Calculated properties

Formula & Symmetry & Case & experiment & Theory & Calculated VBM–CBM gap [eV] \\
\hline
SrNi2P2 & I4/mmm & (100) surface, 7.8 Å film & bulk SrNi2P2 (Immm): band gap = 0 eV (a metal, no gap) & r²SCAN & 0.0 \\
Ta2NbWCo2 & Fmm2 & - & - & r2SCAN+rVV10 & 0.0 \\
AgBS2 & - & (001) slab, slab thickness of about 9 Å, indexed in the ordered cell, S atoms nearest the surface replaced with O & - & HSE12 & 3.2 \\
Ba3NiRu2Ir3Sb6 & F222 & - & - & HSE & 0.0 \\